Computed values

Formula, Space group, Method, Remark, Calculated bandgap [eV], experimental value
monoclinic Ba4Sc2Hf2O11, "C2, No. 5", HSE, -, 4.38, -
hexagonal Ni3In2Bi, "P6/mmm, No. 191", r²SCAN, -, 0.00, -
chalcopyrite MgGeSb2, -, HSEsol, -, 1.04, -
monoclinic Rb2Ba6CuTa3Nb6O30, "P2/m, No. 10", r²SCAN, -, 1.37, -
wolframite-type MgWO4, P2/c, HSE, -, 4.86, "band gap 4.95 eV (77 K, excitation threshold of thermally stimulated luminescence)"
GaGe3As4, P4332, HSE, -, 1.28, -
monoclinic Zn2AlSbTe2, "Cc, No. 9", HSE, -, 2.27, -
alpha-cristobalite SiO2, P41212, DD-r2SCANH, -, 10.51, SiO2 (phase not stated): band gap 9.0 eV (300 K)
monoclinic ZnAlSbTe, "Cc, No. 9", DD-r2SCANH with spin-orbit coupling, -, 2.06, -
orthorhombic lithium gallium selenide, "Pmc21, No. 26", HSE, -, 2.46, "LiGaSe2 (Pna21): band gap 3.66 eV (at 80 K, from the optical absorption edge, on a single crystal)"
Sr3IrO6, P21/c, HSE, -, 1.96, -
orthorhombic zinc metasilicate, "Cmme, No. 67", HSE, -, 5.39, -
hexagonal NaTaSe2, "P63/mmc, No. 194", HSE, -, 0.94, -
tetragonal KAg2SbS4, "I-42m, No. 121", HSE, -, 1.27, -
monoclinic TiTeO5, "P21/c, No. 14", DD-r2SCANH with spin-orbit coupling, -, 4.26, -
tetragonal Pb26BeS27, "I4/mmm, No. 139", r2SCAN+rVV10, -, 0.72, -
monoclinic YBe2B13, "C2/m, No. 12", HSE, -, 0.00, -
PbLaMgTaO6, R3, HSE, -, 4.70, -
rhombohedral Lu12V8C19, "R-3m, No. 166", r²SCAN, -, 0.00, -
cubic CsMoS2, "P-43m, No. 215", HSE, -, 1.48, -
rhombohedral LiBiSe2, "R-3m, No. 166", HSE, -, 1.54, -
pyrochlore Ho2V2O7, -, HSE, 4f levels left out, 2.02, -
tetragonal Cu2CdSiS4, "I-42m, No. 121", HSE, -, 2.37, "Cu2CdSiS4 (Pmn21): optical gap 2.52 eV (at an unstated temperature, by diffuse reflectance spectroscopy)"
tetragonal AuAlTe2, "I-42d, No. 122", HSE06 with spin-orbit coupling, -, 1.02, -